| Formula | Space group | System | Functional | Remark | Result | measured |
|---|---|---|---|---|---|---|
| rock salt boron monoarsenide | - | - | DFT (PBEsol) | - | cell volume per atom 12.0 Å^3/atom | BAs (F-43m): volume 13.63 Å³/atom (diffraction) |
| orthorhombic Cs2Ba2Cl3Br3 | #25 | on the lattice of Cs2Pb2Cl3Br3 | MS2 | doubtful | orientationally averaged effective hole mass (harmonic average) 1.165 m_0 | - |
| β-trisilicon tetranitride | #176 | +4.5% shear strain between [1-100] and [11-20] | DFT (PBE) | - | calculated Eg (direct) 4.436 eV | unstrained Si3N4 (c (cubic), Fd-3m): band gap 4.8 eV |
| GaAlPBi | P1 | - | DFT-LDA | doubtful: it includes the strain energy of another functional's geometry | formation energy -0.09 eV/atom | - |
| monoclinic zirconium(IV) oxide | - | +2% uniaxial strain along [001] | rigid-ion Morse (force field) | - | strain-induced change in total energy 1.930 meV/atom; uniaxial normal stress (compression negative) 2.350 GPa | - |
| orthorhombic ordered InTe0.5S0.5 | #69 | +0.5% biaxial strain in the (001) plane | MACE-MPA-0 (machine-learned potential) | - | cell volume per atom 31.4 Å^3/atom | - |
| cubic zirconium(IV) carbide | - | - | PET-OMAD-S (machine-learned potential) | - | formation energy -0.94 eV/atom | formation enthalpy -188 kJ/mol (298 K) |
| monoclinic PbGeSe3 | #8 | - | DFT-LDA | without LO-TO splitting | maximum zone-center phonon frequency (no LO-TO splitting) 283 cm^-1 | - |
| MoSeTe | P63mc | - | rev-vdW-DF2 | - | elastic stiffness constant C13 12.95 GPa; elastic stiffness constant C33 52.12 GPa; elastic stiffness constant C44 19.21 GPa; Poisson's ratio from the Hill-averaged bulk and shear moduli 0.206 | - |
| tetragonal ZrMnC | #119 | - | PET-OMat-S (machine-learned potential) | - | elastic stiffness constant C44 53.38 GPa | - |
| cubic potassium calcium trifluoride | - | - | r2SCAN meta-GGA | - | Poisson's ratio from the Hill-averaged bulk and shear moduli 0.283; aggregate compressional wave velocity VP 5.967 km/s; polycrystalline transverse sound velocity 3.282 km/s; Debye temperature ΘD from the average sound velocity 420.8 K | - |
| rhombohedral potassium metathioborate | #160 | - | PET-OMat-S (machine-learned potential) | - | lowest ω_opt(Γ) (< 0 if imaginary) -74.10 cm^-1 | - |